Calculated properties

In experiments on unstrained PbSe (Fm-3m), the volume is 28.67 Å³/atom (298 K, diffraction). We ran DFT (LDA) on rock-salt PbSe (Fm-3m) (+3% uniaxial strain along [001]) and found that its mean atomic volume is 28.1 Å³/atom.
We ran DFT-PBEsol on α-diplatinum silicide ([100]–[001] shear strain: +1.12%) and found that its mean nearest-neighbor separation is 2.452 Å, its d_min(Pt–first shell) is 2.452 Å and its longest Pt bond length in the first coordination shell is 2.970 Å.